DFT results

Compound, Symmetry, Case, Method, Atomic volume [Å^3/atom], expt.
tetragonal Si2CGe, P-4m2, -, PET-OMAD-S (machine-learned potential), 15.0, -
face-centered cubic Nb, -, -, DFT (PBE), 18.7, Nb (Im-3m): volume 18.07 Å³/atom (diffraction)
rhombohedral Hg2SeTe, R3m, -, DFT (PBE), 33.9, -
tetragonal PdPb2, I4/mcm, -, DFT (PBE), 24.2, volume 22.95 Å³/atom (diffraction)
orthorhombic SeCl4, P2_12_12_1, -, DFT-LDA, 22.2, SeCl4 (C2/c): volume 27.18 Å³/atom (diffraction)
monoclinic Ni4AgCuBi2, Pm, -, DFT (PBE), 16.5, -
tetragonal NaLaHf2O6, I-42m, +1% uniaxial strain along [001], DFT (PBEsol), 13.1, -
triclinic GeCrO3, P-1, -, PBE+U, 10.9, -